Computed values

Compound & Symmetry & Functional & Remark & Result & measured \\
\hline
CuFeSc$_2$O$_6$ & Pbam & r2SCAN+U & - & net magnetic moment 0.00 μB per atom & - \\
CsCl-type strontium monotelluride & Pm-3m & r2SCAN+rVV10 & - & net magnetic moment 0.00 μB per atom & - \\
V$_3$WN$_4$ & P-6m2 & DFT-r2SCAN & - & net magnetic moment 0.00 μB per atom & - \\
(331)-oriented cubic KSF surface & - & DFT-r2SCAN & - & surface energy 0.21 J/m² & - \\
Ni$_3$GaAl & C2/m & DFT-r2SCAN & - & density 7.87 g/cm³; energy above competing phases 21 meV/atom; cohesive energy 4.54 eV/atom; states at Fermi level 0.54 per eV per atom & - \\
alpha-Fe2O3 & R-3c & DFT-r2SCAN & - & bulk modulus 211 GPa & bulk modulus 219 GPa (corundum type, single crystal, 300 K, single-crystal X-ray diffraction) \\
Y2TiSnO6 & P21/m & r2SCAN+rVV10 & - & density 5.19 g/cm³; energy above competing phases 37 meV/atom & - \\
BiIr2O6 (0001) surface & P-31m & DFT-r2SCAN & may be polar & surface energy 0.75 J/m² & - \\